Crystal, Symmetry, Method, Volume [Å³ per atom], observed
thio-LISICON Li₄GeS₄, -, vdW-DF-cx, 18.6, volume 18.59 Å³/atom (diffraction)
pyrite-type RuSe₂, -, HSEsol, 17.0, volume 17.41 Å³/atom (diffraction)
Ag₂In₂GeSe₆, Cc, vdW-DF-cx, 25.6, volume 25.76 Å³/atom (diffraction)
Ba₄Ge₃S₉Cl₂, P6₃, SCAN, 28.4, "volume 27.96 Å³/atom (293 K, diffraction)"
alpha-K₂Hg₃Sn₂S₈, -, optB88-vdW, 27.8, "volume 27.20 Å³/atom (293 K, diffraction)"
Ba₂ZrS₄, I4/mmm, revTPSS, 27.9, -
L21 Ni₂MnSn, -, MS2, 13.3, volume 13.91 Å³/atom (diffraction)
FeSi-type PtAl, -, DFT (PBE), 14.8, -
cubic Rb₂TeBr₆, -, DFT-LDA, 31.5, -
Cs2TeI6, Fm-3m, rev-vdW-DF2, 44.3, -
La2O2Te, I4/mmm, PBE+D3, 21.9, volume 22.13 Å³/atom (diffraction)
orthorhombic PbCl₂, -, hybrid DFT (HSE06), 27.4, volume 25.91 Å³/atom (diffraction)